Computed values

ScNbGa2, (110) film, about 8 Å thick, with Hf for the outermost Nb
functional: DFT (PBEsol)
mean nearest-neighbour distance: 2.838 Å
out-of-plane distance between the outermost atoms: 6.589 Å
first-neighbor distance from a substitutional site to the film's host atoms: 2.820 Å

Nb5TaO15 (P1)
functional: DFT (PBE)
calculated band-gap energy: 2.63 eV

Sn2ZrS5Se (P3m1), P atom occupying a Se lattice site, 1 of 4 replaced
functional: r2SCAN+D3(BJ)
remark: doubtful: the moment doesn't fit the electron count, so bands are partly filled on this k-mesh
net μ_spin per cell: 0.778 μ_B
maximum atom-resolved spin moment: 0.243 μ_B

SnGa2Ag9 (P-3), neutral O at an interstitial site, 36-site supercell
functional: DFT (PBEsol)
density of states within about 0.4 eV of the Fermi energy: 0.298 states/eV per atom

(100)-oriented CuS2 surface (Pnnm), film thickness 11.8 Å
functional: DFT (PBEsol)
electron work function: 5.25 eV

TiHfN2Cl2 (Pmm2)
functional: PBE+D3(BJ)
bulk modulus B0: 46 GPa

ordered Sn0.5Ge0.5 (R-3m)
functional: DFT (PBEsol)
unit-cell parameter a: 4.324 Å
cell length c: 21.18 Å

SnZnPd2La2 (Pc), neutral La antisite on the Zn site, 24-atom cell, μi = μi(pure element)
functional: PET-MAD-S 1.6 (machine-learned potential)
remark: doubtful: it relaxed to a cell whose proportions differ from the given one's by over 8%
energy of formation: 1.25 eV

Sc5N4P (R-3m), C atom occupying a N lattice site (site 1 of 2), 1 of 16 replaced
functional: DFT (PBE)
density of states within about 0.4 eV of the Fermi energy: 0.160 states/eV per atom

Pd2ZrSrSb2 (R3m), neutral Zr monovacancy, 24-site supercell
functional: DFT (PBEsol)
calculated energy gap between occupied and unoccupied states: 0.000 eV

Al2In2S3Se (Pm)
functional: DFT (PBEsol)
hole effective mass (harmonic mean over directions): 0.511 m_0
G_VRH: 21.68 GPa
isotropic Young's modulus in the Voigt–Reuss–Hill (VRH) scheme: 53.05 GPa
highest Gamma-point phonon wavenumber of the calculated cell: 421.2 cm^-1
Hill-averaged Poisson ratio: 0.223
vL (polycrystal): 3.764 km/s

In3Ga2P2As3 (R3m)
functional: PET-OMat-S (machine-learned potential)
cell volume per atom: 26.1 Å3/atom

TaCu3Se3S (R3m)
functional: DFT (LDA)
calculated band-gap energy: 1.59 eV

Ni4AgCuSnSb (I-4m2)
functional: DFT (PBEsol)
formation energy: -0.12 eV per atom

ordered Mg0.5Zn0.5O (R3m), neutral O monovacancy (next to 1 Mg and 3 Zn), 28-atom cell, μi = μi(pure element)
functional: DFT (r2SCAN)
energy of formation: 4.65 eV

Sn3GeF8 (C2)
functional: r2SCAN+rVV10
conduction-band effective mass: 0.78 m_0

Mo2CSi (Pmn2_1)
functional: DFT (r2SCAN)
unit-cell parameter a: 3.010 Å
lattice parameter b: 6.591 Å
cell length c: 5.205 Å
calculated density: 7.461 g/cm³
mean nearest-neighbour distance: 2.182 Å
minimum distance between any two atoms: 2.036 Å

CuFeMn6 (Pm-3)
functional: PW91
remark: doubtful
density of states within about 0.4 eV of the Fermi energy: 1.453 states/eV per atom

(001)-oriented MgSiO3 surface (C2/m), film thickness 16.5 Å
functional: SevenNet-0 (machine-learned potential)
surface formation energy: 1.43 J/m^2

B2 CoAl (Pm-3m), Cr substituting for Al, 1 in 16
functional: DFT (PBEsol)
density of states within about 0.4 eV of the Fermi energy: 0.607 states/eV per atom
electron spin polarization in an energy window around EF: 27.30 %
net μ_spin per cell: 3.622 μ_B
maximum atom-resolved spin moment: 1.995 μ_B

ordered WS1.5Se0.5 (Cm), two-dimensional (2D) nanosheet, thickness of 2 layers
functional: PBE+D3(BJ)
mean nearest-neighbour distance: 2.428 Å
out-of-plane distance between the outermost atoms: 9.473 Å
mean interlayer spacing ⟨d⟩: 6.162 Å

TaScPb2O6 (Amm2), neutral Sc interstitial, 30-atom cell, μi = μi(pure element)
functional: PET-OMat-S (machine-learned potential)
energy of formation: 0.72 eV

Li4Cl3Br (R-3m)
functional: DFT (PBE)
cell volume per atom: 18.0 Å3/atom

ordered YZn0.5Hg0.5 (Fm-3m)
functional: SCAN
density of states within about 0.4 eV of the Fermi energy: 0.670 states/eV per atom

layered hexagonal AlN
functional: HSE06@PBE
calculated minimum direct band gap: 4.467 eV
experiment: AlN (F-43m): smallest direct gap 5.93 eV (film, spectroscopic ellipsometry)

ordered Ge1.5Si1.5N4 (Cc), neutral N monovacancy (site 4 of 8), 28-site supercell
functional: MS2
net μ_spin per cell: 1 μ_B
maximum atom-resolved spin moment: 0.136 μ_B

galena (PbS) (Fm-3m), neutral H interstitial, 32-atom cell
functional: DFT (PBE)
maximum atomic displacement in the host lattice: 0.259 Å

Ga4In2P3Sb3 (Pmm2), Sn atom occupying an In lattice site, 1 of 4 replaced
functional: PBE+D3
remark: doubtful: it includes the strain energy of another functional's geometry
substitution energy E_sub: 0.66 eV

NbTaCN (R3m), neutral Nb monovacancy, 28-atom cell, μi = μi(pure element)
functional: PET-OMAD-S (machine-learned potential)
energy of formation: 2.50 eV

(010)-oriented Pt5PdGe3 surface (Amm2), film thickness 5.8 Å
functional: MACE-MPA-0 (machine-learned potential)
surface formation energy: 1.24 J/m^2

(11-20)-oriented SnMgSTe surface (R3m), film thickness 18.3 Å
functional: DFT (r2SCAN)
VBM depth below vacuum: 4.19 eV

SnHf3Si2Ge2O16 (Pmm2)
functional: HSE06@PBE
calculated band-gap energy: 3.64 eV